Simulation summary

DD-RSH-CAM predicts that alpha-strontium metasilicate has a theoretical widest gap near the Fermi level of 8.968 eV and a theoretical gap between filled and empty levels of 8.968 eV.
In the lab, undoped ZnAs2 (P21/c) shows a band gap of 0.92 eV. HSE predicts that a neutral Zn vacancy in ZnAs2 (space group I4122) (24-atom cell) has a theoretical widest gap near the Fermi level of 1.110 eV and a theoretical gap between filled and empty levels of 0.000 eV.
HSE gives neutral interstitial F in hexagonal ordered Ge1.5Si1.5N4 (space group P-6, #174) (28 atoms per supercell) (remark: doubtful: the run may have ended in a false, metastable or unconverged electronic or spin state) a theoretical widest gap near the Fermi level of 4.761 eV, a theoretical gap between filled and empty levels of 0.000 eV, a net spin moment of the cell of 0.000 μB and a largest spin moment on one atom of 0.000 μB.
DD-RSH-CAM gives a neutral Se vacancy in tetragonal Li2RaGeSe4 (space group I-42m, #121) (32 atoms per supercell) a theoretical widest gap near the Fermi level of 2.414 eV and a theoretical gap between filled and empty levels of 2.414 eV.
r²SCAN gives Hg2Zn3Te5 (space group Cm) a theoretical widest gap near the Fermi level of 0.697 eV and a theoretical gap between filled and empty levels of 0.697 eV.
r2SCANh gives monoclinic ordered Sn0.125Ge0.6875Si0.1875 (space group Pm, #6) a theoretical widest gap near the Fermi level of 0.410 eV and a theoretical gap between filled and empty levels of 0.410 eV.
DD-r2SCANH gives Se substituting for Br (6-fold site) in CsLi2BaBr5 (space group P4/mmm) (1 in 20) (remark: doubtful) a theoretical widest gap near the Fermi level of 3.354 eV.
r²SCAN gives a neutral Mn vacancy (site 2 of 3) in rhombohedral Mn3WO6 (space group R3, #146) (40 atoms per supercell) a theoretical widest gap near the Fermi level of 1.199 eV and a theoretical gap between filled and empty levels of 1.199 eV.
r²SCAN gives K substituting for Ba (5-fold site) in monoclinic Ba2OFAt (space group C2/m, #12) (1-in-12 replacement) a theoretical widest gap near the Fermi level of 3.041 eV and a theoretical gap between filled and empty levels of 0.398 eV.
r²SCAN predicts that As substituting for Te (6-fold site) in monoclinic AgTeO3 (space group P21/m, #11) (1-in-8 replacement) has a theoretical widest gap near the Fermi level of 1.599 eV and a theoretical gap between filled and empty levels of 0.000 eV.
DD-PBE0 predicts that neutral interstitial O in triclinic Cs2Ag2ZrS3Se (space group P1, #1) (36 atoms per supercell) has a theoretical widest gap near the Fermi level of 3.651 eV and a theoretical gap between filled and empty levels of 3.651 eV.
As measured, undoped Ca2Nb2O7 (phase not stated) has a band gap of 4.3 eV (powder). B3LYP predicts that Sn substituting for Nb in Ca2Nb2O7 (space group Fd-3m) (1 in 8) has a theoretical widest gap near the Fermi level of 3.045 eV, a theoretical gap between filled and empty levels of 0.000 eV, a net spin moment of the cell of 1 μB and a largest spin moment on one atom of 0.242 μB.
GGA-PBEsol gives K substituting for Cs in tetragonal CsReF8 (cesium octafluororhenate(VII)) (space group P4/nmm, #129) (1-in-4 replacement) (remark: doubtful) a theoretical widest gap near the Fermi level of 2.128 eV.
In the lab, undoped GaSe (P63/mmc) shows a band gap of 2.0 eV. vdW-DF predicts that C substituting for Se in 2H beta-gallium monoselenide (1-in-16 replacement) has a theoretical widest gap near the Fermi level of 0.806 eV and a theoretical gap between filled and empty levels of 0.338 eV.
PBE0 gives Se substituting for O (site 3 of 3) in WAlO4 (space group C2/m) (1 in 24) a theoretical widest gap near the Fermi level of 2.763 eV and a theoretical gap between filled and empty levels of 2.763 eV.
HSE gives Au substituting for Zn (site 2 of 4) in HgZn2SeTe2 (space group P3m1) (1 in 12) a theoretical widest gap near the Fermi level of 0.373 eV and a theoretical gap between filled and empty levels of 0.000 eV.